First-principles data

zinc blende HgTe by DFT-PBEsol → a 6.510 Å, calculated density 7.900 g/cm³, average nearest-neighbour interatomic distance 2.819 Å, shortest interatomic distance d_min 2.819 Å; vs experiment: a = 6.43 Å (300 K), density = 8.12 g/cm³ (zincblende, calculated from unit cell)
TaRu (R-3m) by MACE-MPA-0 (machine-learned potential) → cell volume per atom 16.2 A^3/atom; vs experiment: TaRu (P4/mmm): volume = 15.79 Å³/atom (diffraction)
Ca2NI (R-3m), point defect Va_Ca[0], 28-atom cell by DFT-PBEsol → cell spin magnetic moment 2 Bohr magnetons
Sr3Hg2 (P4/mbm), point defect Va_Sr[0] (6-fold site), 30-atom cell, Sr-rich by DFT-PBE → formation enthalpy 1.46 eV